DFT results

According to r²SCAN, ordered InP₀.₂₅As₀.₇₅ in Amm2 has a bulk modulus K of 60 GPa.

At the SevenNet-0 (machine-learned potential) level, LiBPbO₄ in I4̄ shows a bulk modulus K of 56 GPa.

According to PET-MAD-S 1.6 (machine-learned potential), S in P3₁21 (remark: doubtful: it relaxed to a cell whose proportions differ from the given one's by over 8%) has a bulk modulus K of 10 GPa. In the lab, S (Fddd) shows a bulk modulus of 7.8 GPa (298 K).

According to PBE, Ir has a bulk modulus K of 351 GPa. Measurements on it find a bulk modulus of 360 GPa (fcc, 300 K, synchrotron powder XRD in diamond-anvil cell).

At the MACE-MPA-0 (machine-learned potential) level, BaSrRuTiO₆ in P4/nmm shows a bulk modulus K of 164 GPa.

According to PBE, ordered Si₀.₅Ge₀.₅ in Imm2 has a bulk modulus K of 68 GPa.

At the PBE level, LiAg in Pm3̄m (keeping the LiPt lattice) shows a bulk modulus K of 110 GPa.

At the SevenNet-l3i5 (machine-learned potential) level, Li2BiNbO6 in P4/m shows a bulk modulus K of 115 GPa.

At the LDA level, SrNbO2S in P4/mmm shows a bulk modulus K of 149 GPa.

At the SevenNet-0+D3(BJ) (machine-learned potential) level, Sr2ZrTiO6 in Amm2 shows a bulk modulus K of 131 GPa.

At the SevenNet-0 (machine-learned potential) level, LiHTe in Pmc2₁ shows a bulk modulus K of 19 GPa.

According to PET-OMat-S (machine-learned potential), TaP in P6̄m2 has a bulk modulus K of 197 GPa. Experimentally, TaP (I41md) has a bulk modulus of 225 GPa (synchrotron XRD in a diamond anvil cell).

At the PET-OMat-S+D3(BJ) (machine-learned potential) level, ZrPtS4 in C2/m shows a bulk modulus K of 43 GPa.

According to PET-MAD-S 1.6 (machine-learned potential), WMo3N4 in Cmce has a bulk modulus K of 305 GPa.

According to MACE-MPA-0 (machine-learned potential), Ag6ScAl5O12 in P-31m has a bulk modulus K of 151 GPa.

At the PET-OMAD-S (machine-learned potential) level, YAlN₂ in R3̄m shows a bulk modulus K of 200 GPa.